HSE06@PBE run on Ba2BiTaO6 [Pmm2], +4.5% biaxial strain in the (100) plane, other dimensions held finished: calculated lowest direct band-gap energy E_dir = 3.142 eV; vs measured: Ba2BiTaO6 (R-3): band gap = 3.2 eV (film, 40 nm, optical absorption)
B3LYP run on ZrSiO4 [F-43m] finished: calculated band gap E_g = 6.67 eV; vs measured: ZrSiO4 (I41/amd): band gap = 7.1 eV (estimate from synchrotron-excited luminescence spectra)
SevenNet-l3i5 (machine-learned potential) run on 2H-silicon carbide finished: volume per atom = 10.5 Å3/atom; vs measured: volume = 10.34 Å³/atom (diffraction)
DFT-PBE run on ZrSiGe2 [Amm2] finished: wavenumber of the lowest-lying optical phonon at the Brillouin zone centre (negative if imaginary) = 68.78 cm-1
DFT-PBE run on α-silicon nitride, at a pressure of 1.5 GPa finished: volume per atom = 10.6 Å3/atom; vs measured: Si3N4 (P31c) at ambient pressure: volume = 10.49 Å³/atom (diffraction)
DFT-PBEsol run on Au4CoIn2Sn [Pmm2], on the lattice of Au4AgIn2Sn finished: DOS within ~0.2 eV of E_F = 0.896 states/eV per atom, spin polarisation of the electronic states near the Fermi level = -61.60 %, highest spin moment of any atom = 1.838 Bohr magnetons
DFT-PBEsol run on Sn2CGe [P-4m2] finished: wavenumber of the lowest-lying optical phonon at the Brillouin zone centre (negative if imaginary) = 68.14 cm-1
DFT (r2SCAN) run on ordered TiNiGe0.5Si0.5 [P2_1/m], +1% (010) biaxial strain finished: d_max from Ni to its first coordination shell = 3.030 Å, ε_⊥ (normal to the (010) plane) = -0.915 %
DFT-PBEsol run on ordered Cd0.5Hg0.5Te [P-4m2] finished: Hill-averaged shear modulus G_H = 13.95 GPa, VRH Young's modulus = 37.66 GPa, second-order elastic constant C11 = 64.53 GPa, second-order elastic constant C12 = 24.61 GPa, second-order elastic constant C13 = 36.14 GPa, second-order elastic constant C33 = 52.28 GPa
DFT-PBE run on MnCoGa2 [P4/mmm] (remark: doubtful: it includes the strain energy of another functional's geometry) finished: formation energy per atom = -0.16 eV/atom
hybrid DFT (HSE06) run on ordered In0.5Ga0.5N [P3m1] finished: calculated lowest direct band-gap energy E_dir = 1.275 eV; vs measured: In0.5Ga0.5N (alloy, wurtzite, P63mc): band gap = 1.75 eV (film, 295 K, optical absorption)
DFT-PBEsol run on ordered ScAl0.5Ga0.5O3 [Cm], at a pressure of 12 GPa (remark: doubtful) finished: hole eff. mass (directional harmonic avg.) = 1.378 mₑ